When SbF3 (Ama2) is measured, the optical gap is 4.3 eV (UV-vis-NIR absorption edge). We ran DD-RSH-CAM on orthorhombic SbF3 (space group Ama2, #40) and found that its calculated band gap E_g is 7.5 eV. We ran HSE06 hybrid DFT on tetragonal intermetallic AuCuGa4 (space group P4/mmm, #123) and found that its calculated band gap E_g is 0.0 eV. We ran HSE06 hybrid DFT on orthorhombic ordered Mg0.25Cd0.75S0.5Te0.5 (space group Amm2, #38) and found that its formation energy per atom is -0.8 eV per atom. When rhombohedral In2Al5As4Bi3 (space group R3m, #160) (+1.6% strain applied along the [1-100] axis) is calculated with MACE-MPA-0 (machine-learned potential) (remark: without LO-TO splitting), the maximum zone-center phonon frequency (no LO-TO splitting) is 337 cm^-1. We ran HSE06 hybrid DFT on tetragonal intermetallic Ag4SnIn (space group P4/mmm, #123) and found that its formation energy per atom is 0.0 eV per atom. We ran PBEsol+SOC on Fe2Ni2Al (space group R-3m) and found that its net magnetic moment μ is 1.1 μB per atom. We ran r2SCAN meta-GGA on rhombohedral CsKS (cesium potassium sulfide) (space group R-3m, #166) (remark: doubtful) and found that its reciprocal of the direction-averaged inverse hole effective mass is 3.356 m₀. When trigonal ordered In1.5Ga0.5BP3 (space group P3m1, #156) is calculated with DFT (PBEsol), the lowest Γ-point phonon frequency excluding acoustic modes (imaginary reported as negative) is 36.76 cm^-1.